First-principles data

According to r2SCAN+rVV10, ordered InAs₀.₂P₀.₈ in No. 82 has a bulk modulus B of 68 GPa.

According to r²SCAN, V2CoNi4 in C2/m has a bulk modulus B of 224 GPa.

At the PBEsol level, Dy₃Mg₁₃ in No. 221 shows a bulk modulus B of 42 GPa.

According to r2SCAN+rVV10, ordered Sr₀.₁₂₅Ca₀.₈₇₅SbS₂F in No. 1 has a bulk modulus B of 33 GPa.

At the r²SCAN level, Al₃V₈(BO₃)₁₁ in No. 155 shows a bulk modulus B of 210 GPa.

At the r2SCAN+rVV10 level, TlBi3 in Pm-3m shows a bulk modulus B of 50 GPa.

At the r²SCAN level, HfZr₂O₃ in No. 189 shows a bulk modulus B of 216 GPa.

According to r2SCAN+U, Ni4VO4(PO4)F2 in P21/c has a bulk modulus B of 124 GPa.

At the r2SCAN+U level, Zn₃MnO₄ in No. 215 shows a bulk modulus B of 142 GPa.

According to r²SCAN, MgNb₂O₄ in No. 194 has a bulk modulus B of 163 GPa.

At the r2SCAN+U level, Ca₄CrRhV₂O₁₂ in No. 2 shows a bulk modulus B of 194 GPa.

According to r2SCAN+rVV10, TiOSe in No. 87 has a bulk modulus B of 90 GPa.

At the r²SCAN level, ZnGaGeN₃ in No. 20 shows a bulk modulus B of 191 GPa.

At the r²SCAN level, KHg₂F₅ in No. 14 shows a bulk modulus B of 61 GPa.

At the r²SCAN level, Re2OsC in P-6m2 shows a bulk modulus B of 423 GPa.

At the r²SCAN level, Be₄B₆O₁₂S in No. 161 shows a bulk modulus B of 201 GPa.

At the r²SCAN level, Ti₃MoC₄ in No. 139 shows a bulk modulus B of 290 GPa.

According to r²SCAN, GaCrO₃ in No. 161 has a bulk modulus B of 235 GPa.

According to r2SCAN+U, spinel Co₃O₄ has a bulk modulus B of 220 GPa. In experiments on it, the bulk modulus is 190 GPa.

According to r²SCAN, KCuO₂ in No. 47 has a bulk modulus B of 64 GPa.

According to r²SCAN, Ag3Ga2Al4 in P-3m1 has a bulk modulus B of 93 GPa.

According to r²SCAN, CuAlTe2 in I-42d has a bulk modulus B of 56 GPa.

According to r2SCAN+rVV10, Ca2MgTe3 in P2/m has a bulk modulus B of 36 GPa.

At the r²SCAN level, CrTiTaO₆ in No. 102 shows a bulk modulus B of 234 GPa.

According to r²SCAN, orthorhombic YF₃ has a bulk modulus B of 123 GPa.

According to r2SCAN+rVV10, NaLu₆Sn₂N₉ in No. 162 has a bulk modulus B of 179 GPa.

At the r²SCAN level, NiAlSi in No. 64 shows a bulk modulus B of 122 GPa.

At the r²SCAN level, BiGaO2 in R-3m shows a bulk modulus B of 143 GPa.

According to r²SCAN, CaTi2SnO6 in P21/m has a bulk modulus B of 170 GPa.

At the r²SCAN level, Ta3Ge in I-4 shows a bulk modulus B of 211 GPa.

At the r²SCAN level, Be₃Si₃O₆N₂ in No. 146 shows a bulk modulus B of 188 GPa.

According to r²SCAN, MgZnO2 in R-3m has a bulk modulus B of 179 GPa.